Simulation summary

Crystal  Space group  System  measured  Theory  Remark  Result
orthorhombic SiH₃Cl (monochlorosilane)  Pmn2₁, no. 31  -  -  HSE06+D3  -  computed E_g (direct) 6.609 eV
rhombohedral Ti₂InS  R3m, no. 160  -  -  r2SCAN meta-GGA  -  average volume per atom 17.7 Å^3/atom
rhombohedral In₃Ga₂As₅  R3m, no. 160  +1.5% (0001) biaxial strain  -  r2SCAN meta-GGA  -  ε_⊥ (normal to the (0001) plane) -0.775 %
orthorhombic TiMoGe₂Si₂  Amm2, no. 38  uniaxial strain ε = +1% along [001]  -  r2SCAN meta-GGA  -  largest Si–ligand distance in the first coordination shell 2.744 Å; mean strain normal to the load axis -0.225 %
monoclinic Mg₂ZrTiN₄  P2/m, no. 10  -  -  PET-MAD-S 1.6 (machine-learned potential)  -  incompressibility 187 GPa
monoclinic InGaBAlAs₄  Pm, no. 6  -  -  DFT (PBEsol)  -  Debye temperature (elastic) 338.9 K
monoclinic ScGaN₂  P2/m, no. 10  +2.4% equibiaxial strain in (100), other strain components zero  -  PET-OMAD-S (machine-learned potential)  without LO-TO splitting  ω_max(Γ) 659 1/cm
cubic TaTiMn₄  F4̄3m, no. 216  -  -  PET-OMat-S (machine-learned potential)  -  ΔH_f -0.28 eV per atom
tetragonal Sr₂Zn  I4/mmm, no. 139  -  -  HSE06 hybrid DFT  -  computed electronic band gap 0.00 eV
tetragonal ZnRhIn₂  P4/mmm, no. 123  -  -  vdW-DF3-opt1  -  average volume per atom 17.5 Å^3/atom
monoclinic HfZrTi₂Ni₄Ge₄  Pm, no. 6  applied [010]–[001] shear of +2.25%  -  HSE06 hybrid DFT  -  computed electronic band gap 0.71 eV
monoclinic TlMgGaI₂Br₄  C2, no. 5  -  -  DFT-LDA  -  ΔH_f -1.40 eV per atom
FeSi-type RuGe  -  uniaxial strain ε = -1% along [111]  unstrained RuGe (B20 cubic, P213): band gap = 0.15 eV (ceramic, electrical resistivity)  GW (G0W0@HSE06)  doubtful  computed E_g (direct) 0.622 eV
monoclinic Sn₂TaSe₄Te₂  C2/m, no. 12  +0.5% (001) biaxial strain  -  DFT-LDA  -  density of states N(E) averaged over approximately E_F ± 0.2 eV 0.434 states/eV per atom; E(ε) − E(0) 0.260 meV per atom; mean in-plane normal stress in the tension-positive convention 0.309 GPa
Ru2W3C2N3  P-6m2  -  -  SCAN  -  density of states N(E) averaged over approximately E_F ± 0.2 eV 0.514 states/eV per atom; spin polarisation near the Fermi level 33.03 %; max. atomic spin moment m_s 0.820 μ_B
CdSiAsP  I212121  on the lattice of ZnSiAsP  -  DFT (PBEsol)  without LO-TO splitting  ω_max(Γ) 533 1/cm
orthorhombic Nb₂H  C222, no. 21  -  -  SOGGA  -  average volume per atom 12.6 Å^3/atom
tetragonal CaPtN  P4₂/mmc, no. 131  -  -  r2SCAN meta-GGA  -  density of states N(E) averaged over approximately E_F ± 0.2 eV 0.285 states/eV per atom
monoclinic CaMg₅Se₆  C2/m, no. 12  4 GPa  -  r2SCAN meta-GGA  -  cell parameter a 6.677 Å; b lattice parameter 11.57 Å; lattice constant c 6.674 Å; theoretical density 4.341 g/cm^3; average distance from each atom to its closest neighbor 2.666 Å; minimum first-shell distance around Mg 2.624 Å
SO3  P21/c  +1% biaxial strain in the (010) plane  unstrained SO3 (P21/c): volume = 13.78 Å³/atom (diffraction)  HSE06+D3(BJ)  -  average volume per atom 13.6 Å^3/atom
monoclinic YScGe₂O₇  C2, no. 5  -  -  r²SCAN+rVV10  -  ΔH_f -2.86 eV per atom
LaAuS2O  P21  -  -  DFT (PBEsol)  -  ΔH_f -1.34 eV per atom
rhombohedral TiVMo₂O₆  R3, no. 146  +3.6% (0001) biaxial strain  -  r²SCAN+D3(BJ)-ATM  doubtful: the cells may be in different spin or electronic states, so their differences needn't come from the stated change  density of states N(E) averaged over approximately E_F ± 0.2 eV 0.426 states/eV per atom; spin polarisation near the Fermi level 73.69 %; max. atomic spin moment m_s 1.491 μ_B; E(ε) − E(0) 54.73 meV per atom; mean in-plane normal stress in the tension-positive convention 3.519 GPa
orthorhombic CuGaSeTe  I2₁2₁2₁, no. 24  +1.6% (100) biaxial strain  -  r2SCAN meta-GGA  -  E(ε) − E(0) 3.071 meV per atom; mean in-plane normal stress in the tension-positive convention 1.229 GPa